[GGA-PBEsol] GeSi5 (space group P-3m1), [0001] axis strained uniaxially by -2%: min. optical phonon freq. at Γ (imag. as negative) = 53.22 cm^-1
[r²SCAN] V4O9 (space group Pnma), +1% uniaxial strain along [010]: mean atomic volume = 11.6 Å3/atom [experiment: unstrained V4O9 (Pnma): volume 11.76 Å³/atom (diffraction)]
[r²SCAN] Zr2MnRh (space group Cmmm): cell length a = 6.445 Å, b lattice parameter = 12.83 Å, unit-cell parameter c = 3.257 Å, crystal density = 8.395 g/cm3, avg. NN distance rNN = 2.773 Å
[r2SCAN+D3(BJ)] Zn4SbP3Cl4 (space group Cm): mean atomic volume = 23.0 Å3/atom